{"compound": "Pb₅S₂SeTe₂", "space_group": "I4mm, tetragonal", "system": "at 1 GPa", "method": "r²SCAN", "a [Å]": 4.395, "lattice constant c [Å]": 31.52, "calculated density [g/cc]": 7.825, "mean nearest-neighbor separation [Å]": 2.937, "shortest Se nearest-neighbour distance [Å]": 2.881, "first-shell Se bond distance (max.) [Å]": 3.107}
{"compound": "In₂Cu₂Au₇", "space_group": "Immm, orthorhombic", "system": "+3% biaxial strain in the (001) plane", "method": "r²SCAN", "a [Å]": 3.873, "cell parameter along the b axis [Å]": 8.365, "lattice constant c [Å]": 12.38, "calculated density [g/cc]": 14.37, "mean nearest-neighbor separation [Å]": 2.790, "shortest In nearest-neighbour distance [Å]": 2.815}
{"compound": "Ti2SnN", "space_group": "P63/mmc", "method": "r²SCAN", "a [Å]": 3.158, "lattice constant c [Å]": 13.43, "calculated density [g/cc]": 6.541, "mean nearest-neighbor separation [Å]": 2.315, "shortest N nearest-neighbour distance [Å]": 2.109, "first-shell N bond distance (max.) [Å]": 2.109}
{"compound": "Pb₃Sn₅Si₂", "space_group": "Imm2, orthorhombic", "system": "-3% biaxial strain in the (010) plane", "method": "r²SCAN", "a [Å]": 4.385, "cell parameter along the b axis [Å]": 4.684, "lattice constant c [Å]": 31.71, "calculated density [g/cc]": 6.482, "mean nearest-neighbor separation [Å]": 2.720, "shortest Si nearest-neighbour distance [Å]": 2.624}
{"compound": "MgAs₂O₆", "space_group": "P3̄1m, trigonal", "method": "HSE", "a [Å]": 4.765, "lattice constant c [Å]": 4.551, "calculated density [g/cc]": 5.014, "mean nearest-neighbor separation [Å]": 1.860}
{"compound": "Ni₂Cu₄SiGeO₁₀", "space_group": "Cm, monoclinic", "method": "r²SCAN", "a [Å]": 9.436, "cell parameter along the b axis [Å]": 6.255, "lattice constant c [Å]": 7.961, "calculated density [g/cc]": 5.091, "mean nearest-neighbor separation [Å]": 1.795, "angle β between the conventional lattice vectors a and c [deg]": 118.6}
{"compound": "SrMg3PbN4", "space_group": "Cm", "method": "r²SCAN", "a [Å]": 12.15, "cell parameter along the b axis [Å]": 3.498, "lattice constant c [Å]": 8.604, "calculated density [g/cc]": 5.342, "mean nearest-neighbor separation [Å]": 2.150, "angle β between the conventional lattice vectors a and c [deg]": 133.9}
{"compound": "Zn2SSe", "space_group": "Cm", "system": "+1% uniaxial strain along [100]", "method": "r²SCAN", "a [Å]": 14.62, "cell parameter along the b axis [Å]": 3.895, "lattice constant c [Å]": 6.760, "calculated density [g/cc]": 4.734, "mean nearest-neighbor separation [Å]": 2.370, "shortest S nearest-neighbour distance [Å]": 2.332}
{"compound": "GeAs₂Te₄", "space_group": "R3̄m, rhombohedral", "system": "-2% uniaxial strain along [11-20]", "method": "rev-vdW-DF2", "a [Å]": 4.116, "lattice constant c [Å]": 40.00, "calculated density [g/cc]": 6.297, "mean nearest-neighbor separation [Å]": 2.888, "shortest As nearest-neighbour distance [Å]": 2.842, "first-shell As bond distance (max.) [Å]": 3.012, "measured": "unstrained GeAs2Te4 (trigonal, R-3m): a = 4.083, c = 40.38 Å, density = 6.26 g/cm³ (X-ray density)"}
{"compound": "SbSeI", "space_group": "Pnma, orthorhombic", "system": "+0.75% biaxial strain in the (001) plane", "method": "r2SCAN+D3(BJ)", "a [Å]": 8.902, "cell parameter along the b axis [Å]": 4.170, "lattice constant c [Å]": 10.46, "calculated density [g/cc]": 5.606, "mean nearest-neighbor separation [Å]": 2.790, "shortest Se nearest-neighbour distance [Å]": 2.617, "measured": "SbSeI (Pnma): a = 8.698, b = 4.127, c = 10.412 Å (structure determination, on the paper's own axes); unstrained SbSeI (Pnma): density = 5.88 g/cm³ (298 K, X-ray)"}
{"compound": "GeSiO₄", "space_group": "Cmmm, orthorhombic", "method": "r²SCAN", "a [Å]": 6.045, "cell parameter along the b axis [Å]": 6.111, "lattice constant c [Å]": 2.770, "calculated density [g/cc]": 5.345, "mean nearest-neighbor separation [Å]": 1.803}
{"compound": "tetragonal perovskite MnKF₃", "space_group": "I4/mcm, tetragonal", "system": "+3% uniaxial strain along [001]", "method": "GGA-PBEsol", "remark": "not the ground state", "a [Å]": 5.806, "lattice constant c [Å]": 8.669, "calculated density [g/cc]": 3.432, "mean nearest-neighbor separation [Å]": 2.234, "shortest F nearest-neighbour distance [Å]": 2.085, "first-shell F bond distance (max.) [Å]": 2.167, "measured": "unstrained MnKF3 (I4/mcm): a = 5.899, c = 8.38 Å (140 K, high-resolution time-of-flight neutron powder diffraction); unstrained MnKF3 (perovskite, Pm-3m): density = 3.42 g/cm³"}